DFT results

## Mg2SSe (space group Pmmn), (100) surface, 3.8 Å film
TPSS results
E_vac − E_VBM: 5.4 eV

## KMgAuSe2 (space group P2/c)
RS-DDH results
calculated widest band gap in the vicinity of the Fermi level: 3.614 eV
calculated HOMO-LUMO energy gap ΔEHL: 3.614 eV

## wolframite indium tantalate, point defect Zn_In, 25% Zn-doped
DFT-LDA results
net spin magnetization integrated over the cell: 0.996 μB
largest local magnetic moment (spin contribution): 0.103 μB

## SrMg2PtGa (space group I4mm), (100) surface, 4.4 Å film
r2SCAN+SOC results
work function: 2.8 eV

## copper molybdenum chloride (Cu2MoCl6) (space group R-3), two-dimensional crystal, 2-layer-thick film
MS-B86bl results
electronic density of states near the Fermi level (within about 0.2 eV): 0.512 states/eV per atom
spin polarization near EF: 99.83 %
largest local magnetic moment (spin contribution): 2.015 μB

## barium iron selenide (BaFe2Se4) (space group I4/m), (100) surface, 11.5 Å thick film
DFT-LDA results
remark: doubtful: it includes the strain energy of another functional's geometry
E_surf: 0.8 J/m²

## PuPt (space group Cmcm), (001) surface, 4.2 Å film
DFT (PBEsol) results
magnetization M: 2.8 μB/atom

## CaCo2As2 (space group P4/nmm), (100) surface, 8.1 Å film
PBEsol+DMFT results
max. long-lived d moment (PM state): 0.484 μB
max. d-shell μ_inst: 1.465 μB
mass enhancement m*/m: 1.544

## CuAgAl2STe3 (space group P1)
HSE06 hybrid DFT results
hole conductivity effective mass (directional harmonic mean): 0.352 m₀
mixing enthalpy with respect to C2 Cu2Al2STe3 and C2 Ag2Al2STe3: 7.192 meV per atom

## cesium calcium fluoride (Cs4CaF5) (space group I4/m), (001) surface, 9.0 Å thick film
GAM results
electronic density of states near the Fermi level (within about 0.2 eV): 0.271 states/eV per atom

## Zr2Nb intermetallic, (100) slab, thickness ≈ 8 Å, Ta substituted for the outermost Nb
HSE06 hybrid DFT results
electronic density of states near the Fermi level (within about 0.2 eV): 1.021 states/eV per atom

## wurtzite zinc telluride, point defect Ni_Zn, substituted fraction x = 1/18
HSE06 hybrid DFT results
remark: doubtful: the run may have ended in a false, metastable or unconverged electronic or spin state
calculated widest band gap in the vicinity of the Fermi level: 1.776 eV
calculated HOMO-LUMO energy gap ΔEHL: 0.000 eV
largest local magnetic moment (spin contribution): 1.222 μB
experiment: ZnTe (P63mc): band gap = 2.3 eV (nanostructure, micro-photoluminescence of single nanowires at room temperature)

## Hf2TaSe4Te2 (space group C2/m)
SCAN+rVV10 results
remark: doubtful: it includes the strain energy of another functional's geometry
heat of formation: -1.0 eV per atom

## scandium gallium aluminum nitride (Sc2Ga3AlN6) (space group Cmmm), (010) surface, 6.4 Å thick film
PET-OMat-S (machine-learned potential) results
E_surf: 0.8 J/m²

## Pt3TaTeSe7, neutral Te-on-Pt antisite (next to 4 Se and 2 Te) in a sheet, 36-atom cell
r2SCAN meta-GGA results
remark: doubtful
work function: 4.7 eV

## MgLa3Zn4 intermetallic (space group R-3m), (10-10) surface, 7.3 Å thick film
r2SCAN meta-GGA results
mean nearest-neighbor separation: 2.999 Å
slab thickness between the outermost nuclei: 6.264 Å
minimum interatomic distance: 2.762 Å

## Sn2Ge2SSe3 (space group Cm)
SCAN0 results
calculated bandgap: 1.0 eV

## Ge4Si11C (space group Cm), point defect v_Ge⁰ (site 2 of 4), 32-atom simulation cell, with respect to the elemental phases
DFT (PBEsol) results
ΔEf: 2.5 eV

## VRuRhZn (space group F-43m), (110) surface, 8.4 Å film
HSE06 hybrid DFT results
remark: doubtful: it includes the strain energy of another functional's geometry
E_surf: 2.7 J/m²

## Sc3GeN2 (space group P6_3/mmc)
r2SCAN+D3(BJ)-ATM results
electronic density of states near the Fermi level (within about 0.4 eV): 0.218 states/eV per atom

## WNi3Zn2 intermetallic (space group P4/mmm), (110) surface, 7.5 Å thick film
HSE12s results
calculated bandgap: 0.0 eV

## tantalum molybdenum nitride (Ta5MoN6) (space group P-6)
PET-OMAD-S (machine-learned potential) results
elastic stiffness constant C44: 195.2 GPa
isotropic Poisson ratio (VRH): 0.265

## calcium tungstate (space group I4_1/amd), (100) surface, 7.4 Å thick film
HSE06 hybrid DFT results
calculated minimum direct band gap: 6.274 eV

## TiCoGe2 (space group P4/nmm), (100) surface, 5.5 Å film
HSE06 hybrid DFT results
work function: 4.4 eV

## PbN2S2 (space group P2_12_12_1)
DD-r2SCANH results
calculated widest band gap in the vicinity of the Fermi level: 2.079 eV
calculated HOMO-LUMO energy gap ΔEHL: 2.079 eV

## sodium niobium sulfide (NaNbS6) (space group Cc)
HSE06 hybrid DFT results
calculated widest band gap in the vicinity of the Fermi level: 2.564 eV
calculated HOMO-LUMO energy gap ΔEHL: 2.564 eV

## Y4As2PSb (space group Cmmm)
r2SCAN meta-GGA results
crystallographic density Dx: 5.365 g/cm^3
mean nearest-neighbor separation: 2.899 Å
a-axis length: 8.348 Å
length of lattice vector b: 11.77 Å
lattice parameter c: 4.146 Å
mean separation ⟨d⟩ between arsenic and its 6 closest neighbors: 2.944 Å

## La3SnO2 (space group I4/mmm), N substituting for O, 1 in 10
r2SCAN meta-GGA results
a-axis length: 4.826 Å
lattice parameter c: 12.29 Å
average of the 5 shortest interatomic distances from the doping site: 2.455 Å
relative variation of the volume per atom: 0.390 %

## La9Co2Sn3 (space group P-3m1), neutral La vacancy (13-fold site), 28-atom cell, from the pure elements
DFT-LDA results
remark: doubtful: it includes the strain energy of another functional's geometry
ΔEf: 1.9 eV

## Y2Pt6Al intermetallic (space group C2/m), (001) surface, 6.0 Å thick film
r2SCAN+SOC results
remark: doubtful: it includes the strain energy of another functional's geometry
E_surf: 1.0 J/m²

## tantalum disulfide (space group R-3m)
SCAN+rVV10 results
V/N: 20 Å³ per atom
experiment: TaS2 (Fmm2): volume = 35.06 Å³/atom (diffraction)

## hafnium niobium silicide (HfNb2Si2) (space group P4/mbm)
PET-OMAD-S (machine-learned potential) results
V/N: 16 Å³ per atom